monoclinic FLi2MnO2 in #12 by r2SCAN+U => largest local moment 3.30 μB, net magnetization 0.00 T, FM stabilisation energy against the most favourable competing order -60 meV per magnetic atom
monoclinic B2MgO6Sr2 in #12 by DFT (r2SCAN) => net spin moment 0.00 Bohr magnetons per atom
tetragonal AgIn5Te8 in #111, temperature: 300 by Boltzmann equation in PET-OMat, on a structure that the potential relaxed and DFT didn't => orientationally averaged κ_ph at room temperature from the BTE with MLIP force constants 1.34 W m-1 K-1, lattice thermal conductivity along the most conductive direction at room temperature from the Boltzmann transport equation with a machine-learned potential 1.59 W m-1 K-1, lowest principal lattice thermal conductivity (LTC) at room temperature from a phonon BTE calculation with a machine learning potential (MLP) 0.84 W m-1 K-1, ratio of maximum to minimum directional lattice thermal conductivity at room temperature from the Boltzmann transport equation with a machine learning interatomic potential 1.90, mean phonon thermal conductivity κ_ph at room temperature for isotopically pure material (Boltzmann transport, machine-learned force field) 1.35 W m-1 K-1, mean frequency-normalised phonon linewidth at room temperature from MLIP-based Boltzmann transport 2.0 % [experiment: thermal conductivity 1.08 W/(m K) (polycrystal, 295 K, laser flash)]
rhombohedral PtSSe in #160, carriers: electrons, per-atom: 0.1 by DFT-PBEsol => T_c at 0.1 e/atom electron doping 5.5 K, superconducting critical temperature T_c at an electron doping of 0.1 per atom (anisotropic theory) 5.7 K, electron-phonon coupling constant λ at a doping of 0.1 electrons per atom 0.65, logarithmically averaged phonon energy ħω_log with 0.1 added electrons per atom 17.1 meV
Sr2ZnSi2O7 in P-421m by DFT (r2SCAN) => average electron effective mass 0.46 mₑ
orthorhombic LuS2Sc in #59 by DFT (r2SCAN) => formation energy -2.09 eV/atom
tetragonal Cd2InY in #123 by DFT (r2SCAN) => phonon-limited resistivity at room temperature along the most conductive direction (r2SCAN) 19.07 μΩ-cm, resistivity ratio of the least conductive to the most conductive direction at the r2SCAN level 1.08, r2SCAN electron-phonon resistivity at 77 K in the Ziman approximation 4.21 μΩ-cm, temperature coefficient of resistivity (TCR) due to electron-phonon scattering at room temperature, calculated with r2SCAN 0.34 % per K, r2SCAN Drude scattering time τ at room temperature 7.7 fs, plasma energy ħω_p (r2SCAN) 5.66 eV
trigonal Cu3KSe2 in #164 by r2SCAN+rVV10 => net spin moment 0.00 Bohr magnetons per atom